Calculated properties

(110)-oriented L10 FeNi surface, 10.7-Å-thick slab | DFT-PBEsol | maximum local spin moment 2.994 Bohr magnetons
ZnMnTe<sub>2</sub> in R3m | DFT-PBEsol (remark: not the ground state) | maximum local spin moment 4.233 Bohr magnetons
(11-20)-oriented EuCa surface in P-6m2, 11.7-Å-thick slab | DFT-r2SCAN | maximum local spin moment 7.361 Bohr magnetons
AlGa<sub>2</sub>P<sub>2</sub>Sb in Imm2, point defect Pb<sub>Ga</sub> (next to 2 P and 2 Sb), in-plane biaxial strain of -2.25%, (001)-oriented ({001} in the tetragonal setting), 1 of 10 sites doped | DFT-r2SCAN | maximum local spin moment 0.079 Bohr magnetons
NiBrI in R3m | PBE+D3(BJ) | maximum local spin moment 1.257 Bohr magnetons
(001)-oriented B1 GdN surface, 12.2-Å-thick slab | DFT (LDA) | maximum local spin moment 6.810 Bohr magnetons
Sn<sub>2</sub>Co<sub>3</sub>S<sub>2</sub> in R-3m | DFT-PBE | maximum local spin moment 0.357 Bohr magnetons [measured: ordered moment 0.269 μB (rhombohedral shandite-type kagome, for Co, 2 K, neutron powder diffraction)]
VOCl in Pmmn | DFT-r2SCAN | maximum local spin moment 1.859 Bohr magnetons [measured: ordered moment 1.3 μB (for V, roughly, at 2 K, by neutron diffraction, on a powder)]
TiSrLiH<sub>6</sub> in F-43m | revPBE | maximum local spin moment 0.528 Bohr magnetons
VZr<sub>3</sub>N<sub>4</sub> in Cmmm | DFT-HSE06 | maximum local spin moment 1.833 Bohr magnetons
Na2CeYSe4 in C2/m, (010) surface, 4.2 Å film | DFT-r2SCAN | maximum local spin moment 0.976 Bohr magnetons
CaMnO3 in Pnma, (100) surface, 5.3 Å film | LAK (remark: not the ground state) | maximum local spin moment 2.776 Bohr magnetons